Cs3SbO4 (I-42m)
functional: r2SCAN+rVV10
volume: 25.5 Å³/atom

LiTaF6 (Fm-3m)
functional: HSE
volume: 15.3 Å³/atom

InCuP2Se6 (P31c)
functional: r²SCAN
volume: 25.3 Å³/atom

CoTeI (P3m1)
functional: r2SCAN+rVV10
volume: 26.0 Å³/atom

ReFeO4 (Immm)
functional: r²SCAN
volume: 10.7 Å³/atom

Cu2Li4Na3Br11 (P-1)
functional: r²SCAN
volume: 25.7 Å³/atom

Li7NH4 (I4/mmm)
functional: r²SCAN
volume: 8.5 Å³/atom

PtGeTe (P21/c)
functional: r2SCAN+rVV10
volume: 21.4 Å³/atom

Eu2O2(SO4) (C2/c)
functional: r²SCAN
volume: 12.4 Å³/atom
experimental value: volume = 12.36 Å³/atom (diffraction)

TiUNa2O6 (P2_1/c)
functional: r²SCAN
volume: 12.2 Å³/atom

MnCuBr4 (I-4)
functional: r2SCAN+U+rVV10
volume: 28.9 Å³/atom

MoOBr2 (Immm)
functional: r2SCAN+U+rVV10
volume: 22.7 Å³/atom

MnMoTeO6 (P21212)
functional: r2SCAN+U+rVV10
volume: 13.3 Å³/atom

SnPd3La3P2 (P6_3/mmc)
functional: r²SCAN
volume: 22.9 Å³/atom

AuCa (Pm-3m)
functional: GGA-PBE
volume: 24.2 Å³/atom

AlReSi (P4/nmm)
functional: r²SCAN
volume: 13.5 Å³/atom

Ni2V3Si (Fd-3m)
functional: r2SCAN+rVV10
volume: 12.3 Å³/atom

VLaO4 (P4/nbm), no spin
functional: GGA-PBE
volume: 13.6 Å³/atom
experimental value: VLaO4 (P21/c): volume = 13.90 Å³/atom (293 K, diffraction)

Ni3Ba2Sb4 (Ibam)
functional: r2SCAN+rVV10
volume: 24.7 Å³/atom

CdRb2GeSe4 (I-42m)
functional: r2SCAN+rVV10
volume: 28.9 Å³/atom

CoBaRbF6 (F-43m)
functional: r2SCAN+U
volume: 15.0 Å³/atom

Ag2SrAs2 (I4/mmm)
functional: r²SCAN
volume: 22.2 Å³/atom

MgNi2Cl6 (Fdd2)
functional: GGA-PBE
volume: 21.5 Å³/atom

ordered KW1.5Mo1.5Te3 (P2_1/m)
functional: r2SCAN+rVV10
volume: 26.5 Å³/atom

AgMgAc2 (Fm-3m)
functional: r²SCAN
volume: 33.2 Å³/atom

VKRb2F6 (P2_1/c)
functional: r2SCAN+U
volume: 17.4 Å³/atom
experimental value: VKRb2F6 (Fm-3m): volume = 17.36 Å³/atom (diffraction)

Ta3FeO2 (Cmcm)
functional: GGA-PBE
volume: 12.7 Å³/atom

Bi2TlO4Br (Amm2)
functional: r2SCANh
volume: 18.5 Å³/atom

KH4BO4 (I-4)
functional: r²SCAN
volume: 9.7 Å³/atom

AuRb (Cmcm)
functional: GGA-PBE
volume: 37.9 Å³/atom
experimental value: AuRb (Pm-3m): volume = 34.64 Å³/atom (diffraction)

GaAuCs (Cmce)
functional: r²SCAN
volume: 37.6 Å³/atom

Cu2O5P (C2/c)
functional: r²SCAN
volume: 10.6 Å³/atom